When the trigonal InGa2P3(11-20) surface (space group No. 156) (5.9 Å thick) is calculated with HSE06@PBE, the ionisation energy is 5.76 eV. When the rhombohedral ordered Cd0.2Hg0.2Zn0.6S(11-20) surface (space group No. 160) (7.8 Å thick) is calculated with PBE, the ionisation energy is 5.98 eV. Experiment gives SiO2 (amorphous) an ionisation energy of 9.4 eV. When the monoclinic SiO2(100) surface (space group No. 4) (4.3 Å thick) is calculated with PBE0@PBE, the ionisation energy is 10.13 eV. When the monoclinic ordered ZnS0.75Se0.25(010) surface (space group No. 8) (7.7 Å thick) is calculated with LDA, the ionisation energy is 6.12 eV. We ran LDA on a 2D sheet of monoclinic MoW2S6 (space group No. 8) (2 layers thick) (remark: doubtful) and found that its ionisation energy is 5.63 eV. We ran PBE on the α-WO3(100) surface (space group No. 130) (13.4 Å thick) and found that its ionisation energy is 8.61 eV. We ran r²SCAN on the monoclinic GeSiN2O(010) surface (space group No. 8) (6.0 Å thick) and found that its ionisation energy is 6.86 eV. When a 2D sheet of Sb2Se2Te (in-plane strain εxx = εyy = -1.6%) is calculated with LDA (remark: doubtful), the ionisation energy is 5.42 eV. We ran PBE+D4 on the orthorhombic ordered AlP0.4As0.6(100) surface (space group No. 44) (5.9 Å thick) and found that its ionisation energy is 5.49 eV. We ran PBE on the tetragonal Ga3P2As(100) surface (space group No. 119) (7.7 Å thick) and found that its ionisation energy is 5.12 eV. Experiment gives In2O3 (Ia-3) an ionisation energy of 8.15 eV. When the corundum-type In2O3(0001) surface (space group No. 167) (4.9 Å thick) is calculated with PBE+D3(BJ), the ionisation energy is 5.48 eV. In the lab, Sb2Se3 (orthorhombic, Pbnm setting, Pnma) shows an ionisation energy of 5.13 eV ((100) face, XPS valence band edge and secondary electron cut-off). When a 2D sheet of orthorhombic Sb2Se3 (space group No. 62) (layer number N = 1) is calculated with PBE+D3(BJ), the ionisation energy is 5.17 eV. We ran PBEsol on the chalcopyrite GaP0.5As0.5(110) surface (space group No. 122) (9.8 Å thick) and found that its ionisation energy is 5.11 eV. Experiment gives HgS (phase not stated) an ionisation energy of 5.9 eV (photoelectric threshold). We ran PBE on the (10-10) surface of HgS (space group P63mc) (7.2 Å film) and found that its ionisation energy is 5.02 eV. When a sheet of ZrSnS4 (space group P2/m) (2 layers) is calculated with r²SCAN, the ionisation energy is 6.88 eV. We ran HSE06@PBE on the (110) facet of schiavinatoite (BNbO4) (8.9 Å thick) and found that its ionisation energy is 9.12 eV. When the Se_Te^{×} defect (6-fold site) in a sheet of Sc2SeTe2 (supercell size: 35 atoms) is calculated with PBEsol (remark: doubtful), the ionisation energy is 5.39 eV. We ran PBE+D3(BJ) on a 2D sheet of monoclinic CuAlI4 (space group No. 12) (2 layers thick) and found that its ionisation energy is 4.72 eV. Experimentally, GaTe (C2/m) has an ionisation energy of 4.95 eV. When a sheet of epsilon-GaTe (space group P-6m2) (2 layers) is calculated with r2SCAN+rVV10 (remark: doubtful), the ionisation energy is 5.04 eV. We ran HSE06@PBE on a 2D sheet of BN and found that its ionisation energy is 6.63 eV. When GeS0.5Se0.5 (alloy, Pnma) is measured, the ionisation energy is 5.6 eV (XPS). When a 2D sheet of orthorhombic ordered GeS0.5Se0.5 (space group No. 26) (4 layers thick) is calculated with rev-vdW-DF2 (remark: doubtful), the ionisation energy is 4.48 eV. When the B1 MgS(110) surface (9.2 Å thick) is calculated with PBEsol+D3(BJ), the ionisation energy is 4.69 eV. In the lab, SnS2 (2H polytype, hexagonal layered, P-3m1) shows an ionisation energy of 6.44 eV (single crystal, (001) face, 300 K, XPS valence band and secondary electron cut-off). We ran HSE06@PBE on the cubic SnS2(001) surface (space group No. 227) (5.2 Å thick) and found that its ionisation energy is 6.60 eV. When the tetragonal ordered Ge0.5Si0.5O2(100) surface (space group No. 113) (8.7 Å thick) is calculated with LDA, the ionisation energy is 8.48 eV.